Computed values

orthorhombic CuGeO3, Ag_Ge center, 1-in-8 replacement by HSE06+D3(BJ) (remark: not the ground state) -> computed largest energy gap near the Fermi level 1.029 eV, computed HOMO-LUMO energy gap ΔEHL 1.029 eV, total magnetization of the cell 5 μB, maximum site-projected spin moment 0.761 μB [lab value: undoped CuGeO3 (Pmma): optical gap 3.5 eV (roughly, at an unstated temperature, from the absorption edge)]
Pb3Sn2Se4Te (Cm), In substituting for Pb (site 1 of 3), 1 in 9 by r2SCAN+SOC -> computed HOMO-LUMO energy gap ΔEHL 0.000 eV
(100) KEuPdO3 surface (C2/m, no. 12), slab thickness = 12.6 Å by HSE06 -> maximum site-projected spin moment 6.020 μB
InSbSe2 (R-3m), (10-10) surface, 7.2 Å film by PBEsol -> average nearest-neighbor distance ⟨dNN⟩ 2.740 Å, height difference between the highest and lowest nuclei in the film 6.391 Å, shortest interatomic contact 2.607 Å
(100) Mn5Co surface (Cmmm, no. 65), slab thickness = 5.2 Å by SevenNet-l3i5 (machine-learned potential) -> γ_surf 2.50 J m⁻²
(11-20) AgCu3Al2 surface (P3m1, no. 156), slab thickness = 6.9 Å by PET-OMAD-S (machine-learned potential) -> γ_surf 1.37 J m⁻²
Nb3VSe8 (Imm2, no. 44) by r2SCAN+D3(BJ) -> computed Eg 0.00 eV
K2SiAs2 (Ibam, no. 72) by r2SCAN -> mass density 2.868 g/cm^3, average nearest-neighbor distance ⟨dNN⟩ 2.794 Å, unit cell dimension a 7.002 Å, unit cell dimension b 13.32 Å, lattice constant c 6.358 Å, mean bond length at the As site for 2-fold coordination 2.382 Å [lab value: a = 6.999 Å (quoted from Hurng et al., on the paper's own axes)]